Calculated properties

1. Mn3Pt (Pm-3m): hybrid DFT (HSE06) N(E) within ~0.4 eV of EF 0.417 states/eV per atom, spin polarisation near the Fermi level -37.93 %, max. atomic spin moment ms 4.377 μB; vs experiment: ordered moment 3 μB (for Mn, give or take 0.3, at 77 K, by neutron diffraction, on a powder)
2. Nb3Mo3RuRh (Pmm2): DFT (PBEsol) N(E) within ~0.2 eV of EF 1.012 states/eV per atom, modulus of rigidity (Hill average) 94.41 GPa, polycrystalline Young's modulus (Hill) 251.9 GPa, Poisson's ratio from the Hill-averaged bulk and shear moduli 0.334, longitudinal wave speed cL in a polycrystal 6.109 km/s, transverse acoustic velocity vT in polycrystalline form 3.050 km/s
3. WRu3Al2 (P4/mmm), ε_biax = +2% in the (100) plane: PET-OMat-S (machine-learned potential) (remark: without LO-TO splitting) ω_max(Γ) 331 1/cm
4. Ca2ScRuO6 (Fm-3m): MACE-MPA-0 (machine-learned potential) (remark: not the ground state) average volume per atom 13 Å³ per atom
5. solid hydrogen peroxide (HO) (P41212), at 6 GPa: HSE06+D3 lowest zone-center optical phonon frequency (negative if imaginary) 121.2 1/cm
6. InB4PSb4 (I-4): DFT (PBEsol) C13 57.14 GPa, C33 173.5 GPa, C44 81.23 GPa, Poisson's ratio from the Hill-averaged bulk and shear moduli 0.208, empirical-model Hv 10.35 GPa, longitudinal wave speed cL in a polycrystal 5.561 km/s
7. LaAuPdIn (R3m): DFT (LDA) (remark: doubtful: it includes the strain energy of another functional's geometry) formation energy from the elements -0.7 eV per atom
8. InScO2 (C2/m): r2SCAN+D3(BJ) N(E) within ~0.4 eV of EF 0.292 states/eV per atom
9. PtAl4Si (P4/mmm): optB88-vdW N(E) within ~0.2 eV of EF 0.281 states/eV per atom
10. Pb2GeSSe5 (P3m1), same cell size and shape as Sn2GeSSe5: r2SCAN-L computed band gap Eg 0.0 eV
11. Pb2SnBr6 (R-3m), at 2 GPa: r2SCAN+rVV10 a-axis length 4.276 Å, c-axis lattice parameter 54.19 Å, density ρ 5.879 g/cm^3, avg. NN distance rNN 2.989 Å, shortest Br nearest-neighbour distance 2.962 Å, longest center-to-vertex distance in the Br coordination polyhedron 3.003 Å
12. V4Al3 (I4/mmm): DFT (r2SCAN) basal-plane resistivity due to electron-phonon scattering at 300 K 13.65 uOhm cm, phonon resistivity ρph parallel to c at T = 300 K 89.43 uOhm cm, λe-ph 0.295, electronic mean free path at T = 300 K 7.541 nm
13. ordered ZnSe0.2Te0.8 (R-3m): DFT (PBEsol) average volume per atom 22 Å³ per atom
14. ZnTlAlSe3Te (P1), -1.5% biaxial strain parallel to (001), zero out-of-plane strain: DFT (PBEsol) elastic strain energy 3.499 meV per atom, mean in-plane stress σ∥ (positive = tensile) -1.447 GPa
15. 2H-silver aluminium oxide, ε_biax = -1.5% in the (11-20) plane: DFT (r2SCAN) lowest zone-center optical phonon frequency (negative if imaginary) 35.06 1/cm, mean clamped-ion dielectric constant 5.298, isotropically averaged refractive index n(λ → ∞) 2.302
16. L12 CrPd3, +4.5% shear, axes [110] and [001]: mBEEF (remark: not the ground state) computed band gap Eg 0.0 eV
17. Ni2AgCuIn2 (P3m1): HSEsol average volume per atom 15 Å³ per atom
18. LiNbO3-type lithium metatantalate, under uniaxial strain of -3% in the [0001] direction: DD-PBE0 computed lowest direct bandgap 5.884 eV; vs experiment: unstrained LiTaO3 (R3c): smallest direct gap 4.9 eV (298 K)
19. TiNiCo5 (P4/mmm): EAM (force field) (remark: doubtful: it relaxed to a cell whose proportions differ from the given one's by over 8%) bulk elastic modulus 139 GPa
20. Cd4SiGeO8 (F-43m): DD-r2SCANH computed band gap Eg 3.6 eV
21. GdSc5TeO12 (P1): DFT (PBEsol) CBM effective mass 1.60 mₑ
22. MgZnGeSiP4 (I-4): DFT (PBEsol) average volume per atom 20 Å³ per atom
23. BaZnInSn (R3m): PET-OMat-S (machine-learned potential) average volume per atom 31 Å³ per atom
24. ordered Ba0.5Sr0.5Te (R3m): DFT (r2SCAN) CBM effective mass 0.52 mₑ